DFT results

| crystal | symmetry | system | method | atomic volume [Å^3/atom] | lab value |
|---|---|---|---|---|---|
| cristobalite-type BPO4 | I-4 | (110) in-plane biaxial strain of +0.5% | MACE-MPA-0 (machine-learned potential) | 11.2 | unstrained BPO4 (I-4): volume = 10.38 Å³/atom (diffraction) |